orthorhombic MgCd3SeTe3 (Amm2) was studied in DFT-HSE06, where its a-axis lattice constant equals 4.558 Å, its lattice parameter b equals 9.100 Å, its unit-cell parameter c equals 12.84 Å, its ρ equals 5.137 g/cm³, its mean nearest-neighbor separation equals 2.732 Å and its mean Te–neighbor distance (4 nearest neighbors) equals 2.813 Å.
Within DFT-r2SCAN, rhombohedral ordered Mg0.5Hg0.5O (R-3m) (uniaxial [0001] strain of +1.2%) is found to have an a-axis lattice constant of 3.186 Å, a unit-cell parameter c of 18.34 Å, a ρ of 7.937 g/cm³, a mean nearest-neighbor separation of 2.035 Å, a first-shell O bond distance (max.) of 2.118 Å and a ⟨ε_⊥⟩ of -0.303 %.
MgPt2In (Cmcm) was studied in DFT-r2SCAN, where its a-axis lattice constant equals 5.869 Å, its lattice parameter b equals 9.622 Å, its unit-cell parameter c equals 4.708 Å, its ρ equals 13.22 g/cm³ and its mean nearest-neighbor separation equals 2.760 Å.
Within DFT-r2SCAN, cubic MgO (Fm-3m) is found to have an a-axis lattice constant of 4.195 Å, a ρ of 3.627 g/cm³, a mean nearest-neighbor separation of 2.097 Å, a shortest O–X distance (X in the first shell) of 2.097 Å and a first-shell O bond distance (max.) of 2.097 Å. When MgO (Fm-3m) is measured, a = 4.21 Å (powder, X-ray diffraction) and the density is 3.6 g/cm³ (periclase, 298 K).
Within HSE06+D3, tetragonal SiBr4 (I-42m) is found to have an a-axis lattice constant of 5.936 Å, a unit-cell parameter c of 10.68 Å, a ρ of 3.068 g/cm³, a mean nearest-neighbor separation of 2.190 Å, a shortest Br–X distance (X in the first shell) of 2.190 Å and a first-shell Br bond distance (max.) of 2.190 Å. Measurements on SiBr4 (phase not stated) find a density of 3.292 g/cm³ (194 K, solid).
Within DFT-PBEsol, orthorhombic SiC (Imm2) (under biaxial strain of +1.5% in the (010) plane) is found to have an a-axis lattice constant of 3.131 Å, a lattice parameter b of 9.298 Å, a unit-cell parameter c of 4.569 Å, a ρ of 3.004 g/cm³, a mean nearest-neighbor separation of 1.762 Å and a shortest Si–X distance (X in the first shell) of 1.924 Å. As measured, unstrained SiC (trigonal) has a density of 3217 kg/m³ (293 K).
trigonal In7Sn2 (P-31m) (under biaxial strain of -0.8% in the (11-20) plane) was studied in DFT-r2SCAN, where its a-axis lattice constant equals 5.836 Å, its unit-cell parameter c equals 7.965 Å, its ρ equals 7.303 g/cm³, its mean nearest-neighbor separation equals 3.291 Å, its shortest Sn–X distance (X in the first shell) equals 3.294 Å and its first-shell Sn bond distance (max.) equals 3.399 Å.
Within DFT-r2SCAN, rhombohedral SrZn3 (R-3m) is found to have an a-axis lattice constant of 4.335 Å, a unit-cell parameter c of 16.62 Å, a ρ of 5.225 g/cm³ and a mean nearest-neighbor separation of 2.719 Å.
trigonal GaAl5N6 (P3m1) was studied in DFT-r2SCAN, where its a-axis lattice constant equals 3.104 Å, its unit-cell parameter c equals 15.21 Å, its ρ equals 3.776 g/cm³, its mean nearest-neighbor separation equals 1.893 Å, its shortest N–X distance (X in the first shell) equals 1.880 Å and its first-shell N bond distance (max.) equals 1.960 Å.
rhombohedral InCu3O2 (R-3m) (at a pressure of 10 GPa) was studied in DFT-PBEsol, where its a-axis lattice constant equals 5.415 Å, its ρ equals 6.878 g/cm³, its mean nearest-neighbor separation equals 1.897 Å and its change in cell volume equals -11.75 %.
trigonal Sc3Zn2Ga (P-3m1) (under biaxial strain of -1.6% in the (0001) plane) was studied in DFT-r2SCAN, where its a-axis lattice constant equals 4.636 Å, its unit-cell parameter c equals 5.812 Å, its ρ equals 5.148 g/cm³, its mean nearest-neighbor separation equals 2.828 Å, its shortest Zn–X distance (X in the first shell) equals 2.819 Å and its first-shell Zn bond distance (max.) equals 3.353 Å.
Within DFT-r2SCAN, tetragonal Fe2Co3Ni (P4mm) is found to have an a-axis lattice constant of 2.469 Å, a unit-cell parameter c of 10.92 Å, a ρ of 8.658 g/cm³ and a mean nearest-neighbor separation of 2.465 Å.
Within DFT-r2SCAN, tetragonal CsKCa2Sb2 (P4mm) is found to have an a-axis lattice constant of 5.402 Å, a unit-cell parameter c of 8.559 Å, a ρ of 3.296 g/cm³, a mean nearest-neighbor separation of 3.371 Å and a mean K–neighbor distance (14 nearest neighbors) of 4.230 Å.
Within DFT-HSE06, hexagonal CsCdSb (P6_3/mmc) is found to have an a-axis lattice constant of 4.874 Å, a unit-cell parameter c of 11.99 Å, a ρ of 4.940 g/cm³ and a mean nearest-neighbor separation of 3.247 Å.
TaFe2Ni (P4/mmm) (at 2.5 GPa) was studied in DFT-r2SCAN, where its a-axis lattice constant equals 3.636 Å, its unit-cell parameter c equals 3.721 Å, its ρ equals 11.86 g/cm³, its mean nearest-neighbor separation equals 2.571 Å and its ⟨d_NN⟩ (Ta site, 12-fold coordination) equals 2.591 Å.
Within DFT-r2SCAN, cubic ScAgZnAl (F-43m) is found to have an a-axis lattice constant of 6.466 Å, a ρ of 6.024 g/cm³ and a mean nearest-neighbor separation of 2.800 Å.